First-principles data

Within r²SCAN, NaO4Rb2Sb [I-4, tetragonal] is found to have a volume per atom of 19.7 Å^3/atom.
Within GGA-PBEsol, GeMnZr [I4/mmm, tetragonal] (+2.25% uniaxial strain along [001]) is found to have an electronic DOS in a window of about ±0.2 eV centered on the Fermi energy of 0.732 states/eV per atom, a spin polarisation of the electronic states near the Fermi level of 24.07 %, a largest atomic spin magnetic moment of 2.009 μB, a spin-orbit-induced magnetic anisotropy energy (positive for an easy axis) of 0.125 meV/atom, a magnetocrystalline anisotropy energy density (positive for an easy axis) of 1.251 MJ/m³ and an element-resolved orbital moment for the most magnetic element of 0.014 μB.
Within GGA-PBEsol, Mg2Zn3S2Te3 [R3m] (-3% uniaxial strain along [1-100]) is found to have a calculated smallest direct gap of 0.472 eV.
BiEu2Sb2 [Immm, orthorhombic] (-1% uniaxial strain along [010]) was studied in r²SCAN, where its calculated electronic band gap equals 0.00 eV.
SiO2 [C2/m] was studied in HSE06, where its formation energy per atom equals -2.75 eV/atom. Measurements on SiO2 (amorphous) find a formation enthalpy of -903.49 kJ/mol (298.15 K).
Al3GaP4S12Se4 [P1, triclinic] (+1% biaxial strain in the (001) plane) was studied in r²SCAN, where its d_max from Al to its first coordination shell equals 2.399 Å and its strain along the (001) plane normal equals -0.780 %.
Within HSE06+D3, p-chloranil (C6Cl4O2) (+1.5% biaxial strain in the (001) plane) is found to have a volume per atom of 18.0 Å^3/atom. As measured, unstrained C6Cl4O2 (P21/c) has a volume of 17.01 Å³/atom (100 K, diffraction).
cubic zinc dioxide (+1% uniaxial strain along [110]) was studied in PET-OMat-S+D3(BJ) (machine-learned potential), where its strain energy equals 0.440 meV/atom and its uniaxial stress (+ tensile, − compressive) equals 1.460 GPa.